Simulation summary

V$_{2}$MnCoAs$_{2}$ (R3m, no. 160)
functional: PBE+U
atomic volume: 14.2 Å³ per atom

PbSnSSe (R3m, no. 160)
functional: LAK
remark: doubtful: it relaxed to a cell whose proportions differ from the given one's by over 8%
atomic volume: 30.6 Å³ per atom

ordered Hg$_{0.25}$Zn$_{0.75}$S (Pm, no. 6), at p = 3 GPa
functional: Stillinger-Weber (force field)
atomic volume: 20.4 Å³ per atom

ordered Hf$_{0.5}$Zr$_{0.5}$O$_{2}$ (P$\bar{4}$m2, no. 115)
functional: DFT (PBE)
atomic volume: 11.4 Å³ per atom

Ta$_{6}$MnCoC$_{8}$ (C2/m, no. 12), +2% biaxial strain parallel to (100)
functional: MACE-MPA-0 (machine-learned potential)
atomic volume: 10.4 Å³ per atom

white tin (Sn), +0.5% biaxial strain parallel to (110)
functional: GFN1-xTB (tight binding)
atomic volume: 22.4 Å³ per atom
experiment: unstrained Sn (I41/amd): volume 27.06 Å³/atom (298 K, diffraction)

Ga$_{2}$AlSb$_{3}$ (Imm2, no. 44)
functional: DFT-LDA
atomic volume: 28.4 Å³ per atom

TaNbCN (P4/mmm), +1.2% biaxial strain in the (100) plane
functional: PET-MAD-S 1.6 (machine-learned potential)
atomic volume: 11.1 Å³ per atom

Be4ReGa (F-43m)
functional: DFT (PBEsol)
atomic volume: 9.8 Å³ per atom

Ba$_{3}$Ti$_{2}$SnO$_{9}$ (Cmmm, no. 65), +1% biaxial strain parallel to (001)
functional: rigid-ion Morse (force field)
atomic volume: 13.4 Å³ per atom

GaBNAs (P$\bar{6}$m2, no. 187), at p = 0.5 GPa
functional: CHGNet 0.3.0+D3(BJ) (machine-learned potential)
remark: doubtful: it relaxed to a cell whose proportions differ from the given one's by over 8%
atomic volume: 16.4 Å³ per atom

GaTaC$_{2}$ (P3m1, no. 156)
functional: PET-OMAD-S (machine-learned potential)
atomic volume: 13.4 Å³ per atom

SiC (P3m1)
functional: SevenNet-l3i5 (machine-learned potential)
atomic volume: 10.5 Å³ per atom
experiment: SiC (R3m): volume 10.33 Å³/atom (diffraction)

VPtS2Se2 (C2/m)
functional: PBE+D3(BJ)
atomic volume: 18.8 Å³ per atom

InAsF$_{4}$ (Cmmm, no. 65)
functional: DFT (PBE)
atomic volume: 19.5 Å³ per atom

Ru$_{3}$Ni (P$\bar{6}$m2, no. 187), +3% biaxial strain parallel to (0001)
functional: WC
atomic volume: 13.4 Å³ per atom

NaCrSSe (R3m, no. 160)
functional: DFT (PBE)
atomic volume: 19.6 Å³ per atom

PdCd2 (I4/mcm)
functional: WC
atomic volume: 19.0 Å³ per atom

Ba$_{2}$SnTiO$_{6}$ (Pmm2, no. 25)
functional: revPBE
atomic volume: 14.5 Å³ per atom

Hf$_{2}$TaC$_{3}$ (C2/m, no. 12)
functional: r2SCAN meta-GGA
atomic volume: 12.0 Å³ per atom

SrAl$_{2}$ZrO$_{6}$ (I$\bar{4}$2m, no. 121)
functional: SevenNet-l3i5 (machine-learned potential)
atomic volume: 10.4 Å³ per atom

InFeO$_{3}$ (R32, no. 155)
functional: SevenNet-0 (machine-learned potential)
atomic volume: 12.0 Å³ per atom
experiment: InFeO3 (P63/mmc): volume 11.67 Å³/atom (296 K, diffraction)

ordered AlTe$_{0.5}$Se$_{0.5}$ (R3m, no. 160)
functional: PET-OMAD-S+D3(BJ) (machine-learned potential)
atomic volume: 26.0 Å³ per atom

TaSbO5 (I4mm), at 10 GPa
functional: MACE-MPA-0 (machine-learned potential)
atomic volume: 17.5 Å³ per atom

MgZn$_{2}$O$_{3}$ (P3m1, no. 156)
functional: MACE-MPA-0 (machine-learned potential)
atomic volume: 12.3 Å³ per atom

antifluorite K$_{2}$Te
functional: r2SCAN+D3(BJ)
atomic volume: 44.2 Å³ per atom
experiment: volume 45.15 Å³/atom (diffraction)

ordered In$_{0.5}$Ga$_{0.25}$Al$_{0.25}$N (Cm, no. 8), +1% strain applied along the [100] axis
functional: PET-OMat-S (machine-learned potential)
atomic volume: 13.5 Å³ per atom

SnS$_{2}$ (P6$_{3}$/mmc, no. 194)
functional: r2SCAN+rVV10
atomic volume: 22.7 Å³ per atom

TiNbTa$_{2}$Si$_{8}$ (C222, no. 21), -1.2% biaxial strain parallel to (010)
functional: PET-OMat-S (machine-learned potential)
atomic volume: 14.4 Å³ per atom

Fe$_{2}$RhPt$_{3}$Ni$_{2}$ (Cmmm, no. 65)
functional: DFT (PBEsol)
atomic volume: 13.0 Å³ per atom

Al$_{4}$N$_{3}$F$_{3}$ (C2, no. 5)
functional: SevenNet-0 (machine-learned potential)
atomic volume: 9.8 Å³ per atom

cubic Na$_{3}$SbSe$_{4}$, -2.4% biaxial strain parallel to (001)
functional: PBE+D3(BJ)
atomic volume: 24.2 Å³ per atom
experiment: unstrained Na3SbSe4 (I-43m): volume 26.38 Å³/atom (diffraction)